Calculated properties

Within DFT-PBEsol, ScPtSn (space group P63mc, hexagonal) is found to have a volume of 19 Å³ per atom. Experimentally, ScPtSn (P-62c) has a volume of 19.13 Å³/atom (diffraction).
Within DFT-PBEsol, Zn5SeTe4 (space group I-4m2, tetragonal) is found to have a hole mass (harmonic mean over directions) of 0.193 m_e, a shear modulus (Hill average) of 24.80 GPa, a Young's modulus (Hill average) of 64.32 GPa, an elastic constant C11 of 92.18 GPa and an elastic constant C12 of 24.86 GPa.
K5CuSbAs (space group R3m, rhombohedral) was studied in r2SCAN+D3(BJ)+SOC, where its energy of formation equals -0.5 eV per atom.
Within DFT-r2SCAN, Ga4P3Sb (space group P-43m, cubic) (remark: without LO-TO splitting) is found to have a top optical phonon of 342 cm⁻¹.
Ba3CaTa2O9 (space group P-3m1) (+3% shear strain between [1-100] and [11-20]) was studied in DFT-PBEsol (remark: without LO-TO splitting), where its top optical phonon equals 824 cm⁻¹.
Within DFT (LDA), AlBSb2 (space group Pmn21, orthorhombic) is found to have a volume of 22 Å³ per atom.
Within MVS, TiFe2Co2Au (space group Imm2) (+2% biaxial strain in the (001) plane, other dimensions held) (remark: doubtful) is found to have a net moment of 1.2 μB per atom.
ZrMo2AlN4 (space group P3m1, trigonal) was studied in DFT-PBEsol, where its elastic constant C33 equals 456.3 GPa, its elastic constant C44 equals 32.94 GPa, its Poisson's ratio (Hill average) equals 0.394, its longitudinal speed of sound in a polycrystal equals 6.626 km/s, its transverse speed of sound in a polycrystal equals 2.775 km/s and its elastic Debye temperature equals 405.7 K.
YPdGa2Al4 (space group P4/mmm) was studied in SCAN+rVV10, where its volume equals 18 Å³ per atom.
Within DFT-r2SCAN, Na2HOCl (space group P21/m, monoclinic) is found to have a mean electronic relative permittivity of 2.344 and a long-wavelength refractive index (mean over directions) of 1.531.
Ge2BiGaTe5 (space group Cm) (on the lattice of Ge2BiSbTe5) was studied in DFT-PBEsol, where its lowest optical phonon at the zone centre (negative if imaginary) equals -90.79 cm⁻¹.
Within SevenNet-l3i5 (machine-learned potential), Ca2AuCu (space group Fm-3m, cubic) is found to have a volume of 23 Å³ per atom.
Al4NAs3 (space group Pmm2, orthorhombic) (in the Ga4NAs3 lattice) was studied in DFT-r2SCAN, where its lowest optical phonon at the zone centre (negative if imaginary) equals 93.52 cm⁻¹.
BaSr3O4 (space group Pm-3m) (at 4 GPa) was studied in DFT-r2SCAN, where its lowest optical phonon at the zone centre (negative if imaginary) equals 79.18 cm⁻¹, its mean lattice thermal conductivity at 300 K equals 6.864 W/(m K) and its mean lattice thermal conductivity at 300 K with a single isotope of each element equals 6.881 W/(m K).
Within DFT-PBEsol, B4NP2Sb (space group P3m1, trigonal) is found to have an energy of formation of 0.1 eV per atom.
Within DFT-PBEsol, SrZnSbH (space group P3m1) is found to have a mean electron mass of 0.23 electron masses.